NiAs-type RhBi in P6_3/mmc; PBEsol; mean atomic volume 21 Å^3/atom; vs observed: volume 20.55 Å³/atom (diffraction)
Ga3AlP4 in P3m1; r2SCAN+D3(BJ); mean atomic volume 20 Å^3/atom
BaO3 in Aea2, at 7.5 GPa; r2SCAN; mean atomic volume 15 Å^3/atom
Hf2ZrTi3N6 in C2/m; HSEsol+SOC; mean atomic volume 10 Å^3/atom
Rh2AlSi2 in C2/m; r2SCAN; mean atomic volume 14 Å^3/atom
CdZnSSe in P6_3mc; PET-MAD-S 1.6 (machine-learned potential); mean atomic volume 24 Å^3/atom
AlGa3P2Sb2 in C2, -3% biaxial strain in the (100) plane; LDA; mean atomic volume 23 Å^3/atom
KNaAg2Te2 in P-3m1; MACE-MPA-0 (machine-learned potential); mean atomic volume 29 Å^3/atom
Mo2IrNi in Pmmm; MACE-MPA-0 (machine-learned potential); mean atomic volume 14 Å^3/atom
TiPd2In in Fm-3m; PBEsol; mean atomic volume 16 Å^3/atom
SrGa2H2 in P-3m1; HSE06; mean atomic volume 16 Å^3/atom; vs observed: volume 15.71 Å³/atom (diffraction)
Cs3NaMoWO8 in P3m1, +1% biaxial strain in the (0001) plane; PBEsol; mean atomic volume 20 Å^3/atom
stannite-type copper zinc silicon sulfide; PBEsol; mean atomic volume 18 Å^3/atom; vs observed: Cu2ZnSiS4 (Pmn21): volume 18.26 Å³/atom (296 K, diffraction)
Ni3SnN in Pm-3m; MACE-MPA-0 (machine-learned potential); mean atomic volume 12 Å^3/atom
Y3LuB4 in Cm; PBEsol; mean atomic volume 17 Å^3/atom
TiFe2Co2Au in Imm2, -1% biaxial strain in the (001) plane; PBEsol (remark: doubtful); mean atomic volume 12 Å^3/atom